First-principles data

compound  space group  method  remark  result  expt.
hcp Ni  P63/mmc  the RPA on formation and cohesion (on r²SCAN's orbitals)  -  formation energy in the random phase approximation 0.00 eV per atom; cohesive energy in the random-phase approximation 4.26 eV per atom  Ni (α): cohesive energy = 101 kcal/mol
tantalum niobium carbide (TaNbC2)  I41/amd, #141  the RPA on formation and cohesion (on r²SCAN's orbitals)  -  formation energy in the random phase approximation -0.70 eV per atom; cohesive energy in the random-phase approximation 8.01 eV per atom  -
Al2CS  P-4m2, #115  the RPA on formation and cohesion (on r²SCAN's orbitals)  -  formation energy in the random phase approximation -0.77 eV per atom; cohesive energy in the random-phase approximation 4.84 eV per atom  -
PtGa intermetallic  P63/mmc, #194  the RPA on formation and cohesion (on r²SCAN's orbitals)  -  formation energy in the random phase approximation -0.68 eV per atom; cohesive energy in the random-phase approximation 4.83 eV per atom  PtGa (P213): formation enthalpy = -114.6 kJ/mol (298 K, direct synthesis calorimetry)
TlZr2AsTe2  P-3m1, #164  the RPA on formation and cohesion (on r²SCAN's orbitals)  from hcp Zr  formation energy in the random phase approximation -0.96 eV per atom  -
Pt2In3 intermetallic  P-3m1, #164  the RPA on formation and cohesion (on r²SCAN's orbitals)  from fcc In  formation energy in the random phase approximation -0.53 eV per atom  -